crystal	symmetry	case	method	remark	result	experiment
HfZrTiS6	#156	+1.5% uniaxial strain along [11-20], other dimensions held	HISS	doubtful: the cells may differ in a second way, such as a distortion that only some of them made, so their differences needn't come from the stated change	calculated band gap 1.58 eV	-
HfTiSb	#129	-	r2SCAN	-	a 3.918 Å; c-axis lattice parameter 7.846 Å; calculated density 9.601 g/cc; nearest-neighbor distance averaged over all atoms 2.829 Å	-
HfTa2C3	P-3m1	-	r2SCAN	doubtful	N(E) within ~0.4 eV of EF 0.246 states/eV per atom	-
scheelite-type CaMoO4	-	+0.5% biaxial strain in the (110) plane	HSE06+BSE	-	binding energy of the lowest zero-momentum exciton 1.445 eV; lowest bright exciton energy 3.959 eV; refractive index at 589 nm including excitonic effects 2.073	unstrained CaMoO4 (powellite, tetragonal, I41/a): refractive index 1.974 (at 589 nm)
Mg2ScPd3	#123	-	TM	doubtful: it includes the strain energy of another functional's geometry	enthalpy of formation -0.70 eV atom⁻¹	-
tetragonal YOF	#129	-	r²SCANh	-	calculated band gap 6.40 eV	YOF (R-3m): band gap 7.2 eV (powder)
Y2IrNi3	#166	-	r2SCAN	-	wavenumber of the lowest-lying optical phonon at the Brillouin zone centre (negative if imaginary) 103.9 1/cm	-
ordered Sn0.5Si0.5O2	#82	+4.5% biaxial strain in the (001) plane	r2SCAN	without LO-TO splitting	highest phonon wavenumber at q = 0 (without LO–TO splitting) 982 1/cm	-
K2NbBiO6	#225	-	r2SCAN	-	volume 13.6 Å^3/atom	-
RbScMgBr6	#149	-	r2SCAN	-	wavenumber of the lowest-lying optical phonon at the Brillouin zone centre (negative if imaginary) 43.23 1/cm; average high-frequency dielectric constant 2.905; static refractive index n(0) averaged over directions 1.704; signed birefringence (nε − nω) -0.123	-
HgAg2SiS4	I-42m	-	PBEsol	-	calculated band gap 0.46 eV	-
Li2SrGeSe2S2	#42	-	PET-OMAD-S (machine-learned potential)	-	volume 21.8 Å^3/atom	-
SrOsIrSe6	#149	-	PET-OMat-S (machine-learned potential)	doubtful: it relaxed to a cell whose proportions differ from the given one's by over 8%; without LO-TO splitting	highest phonon wavenumber at q = 0 (without LO–TO splitting) 225 1/cm	-
Y2MnFe3Al4C2	#69	-	rMS-RPBEl	-	N(E) within ~0.4 eV of EF 0.542 states/eV per atom	-
CaMnSiCO6	#146	-	HSE06	-	net spin moment 0.50 μ_B/atom	-
ordered Cd0.5Hg0.5Se0.25Te0.75	#25	-	PET-OMat-S (machine-learned potential)	-	arithmetic mean of the Voigt and Reuss shear moduli 13.55 GPa; Hill-averaged Young's modulus 36.06 GPa; Poisson's ratio from the Hill-averaged bulk and shear moduli 0.331; longitudinal sound velocity vl (polycrystalline) 2.880 km s⁻¹; aggregate shear-wave velocity VS 1.450 km s⁻¹; Debye characteristic temperature from elastic data 147.9 K	-